How well do first-principles methods describe AgO (P21/c)?

Formation energy
- calculated, r²SCAN+U: -0.23 eV/atom
- calculated, DFT-r2SCAN: -0.156 eV/atom
- calculated, r²SCANh: -0.078 eV/atom
- calculated, DFT-HSE06: 0.1 eV/atom
- calculated, DFT-PBE: -0.068 eV/atom
- expt.: -5.8 kcal/mol for Ag2O2, or -0.0629 eV/atom (formation enthalpy, 298 K)
- expt.: -24.3 kJ/mol for Ag2O2, or -0.063 eV/atom (formation enthalpy, single crystal, 298 K)

Volume
- calculated, DFT-HSE06: 13.99 Å³/atom
- calculated, the RPA on the volume (on r²SCAN's orbitals): 13.5 Å³/atom
- calculated, DFT-r2SCAN: 13.53 Å³/atom
- calculated, DFT (LDA): 12.71 Å³/atom
- calculated, DFT-PBEsol: 13.27 Å³/atom
- calculated, r²SCANh: 13.53 Å³/atom
- calculated, DFT-PBE: 14.36 Å³/atom
- calculated, r²SCAN+U: 13.53 Å³/atom
- expt.: 13.25 Å³/atom (diffraction)
- expt.: 13.33 Å³/atom (diffraction)

Density
- calculated, r²SCANh: 7.6 g/cm³
- calculated, DFT-PBEsol: 7.75 g/cm³
- calculated, DFT-r2SCAN: 7.6 g/cm³
- calculated, DFT-HSE06: 7.35 g/cm³
- calculated, DFT (LDA): 8.089 g/cm³
- calculated, DFT-PBE: 7.16 g/cm³
- calculated, r²SCAN+U: 7.6 g/cm³
- expt.: 7.5 g/cm³ (298 K)

Band gap
- calculated, DFT-PBEsol: 0.00 eV
- calculated, PBEsol with ACBN0's U's: 0.39 eV
- calculated, LAK: 0.17 eV
- calculated, DFT (LDA): 0.00 eV
- calculated, GW (G0W0 from HSE06): 0.98 eV
- calculated, DFT-PBE: 0.12 eV
- calculated, an optimally tuned hybrid with spin-orbit coupling: 0.97 eV
- calculated, mBJ: 0.26 eV
- calculated, r²SCAN+U: 0.17 eV
- calculated, DD-r²SCANH with spin-orbit coupling: 0.42 eV
- calculated, r²SCANh: 0.79 eV
- calculated, DFT-r2SCAN: 0.16 eV
- calculated, DFT-HSE06: 0.87 eV
- expt.: 1.1 eV (upper end of a quoted experimental range)
- expt.: 0.7 eV (monoclinic)